First-principles data

Crystal, Symmetry, System, lab value, Theory, Volume [Å³/atom]
hexagonal LaPt₅, P6/mmm, -, volume 18.42 Å³/atom (diffraction), PBE, 19
Li2Ga2SSe3, P3m1, -, -, optB88-vdW, 21
lithium niobate-type zinc metagermanate, -, +1% biaxial strain in the (0001) plane, -, rigid-ion Morse (force field), 10
rhombohedral Pd₅InSn, R3m, -, -, PET-MAD-S 1.6 (machine-learned potential), 18
SnZnTe2, P-6m2, -, -, rev-vdW-DF2, 37
trigonal Hf₂CrN₃, P3̄m1, +3% biaxial strain in the (0001) plane, -, PBE, 11
cubic Li₂AgAu, Fm3̄m, -, -, PBE, 16
CoNiAl, P3m1, -0.75% biaxial strain in the (10-10) plane, -, EAM (force field), 12